With DFT (PBEsol), we obtain for Ni$_{3}$Pd in #221 (lattice parameters set to Ni$_{3}$Fe values) a magnetic moment of 0.59 μB per atom. In experiments on unstrained Ni0.75Pd0.25 (alloy, Fm-3m), the saturation moment per atom is 0.59 μB.

With PBEsol+SOC, we obtain for AsCrOSi in #129 a magnetic moment of 0.00 μB per atom.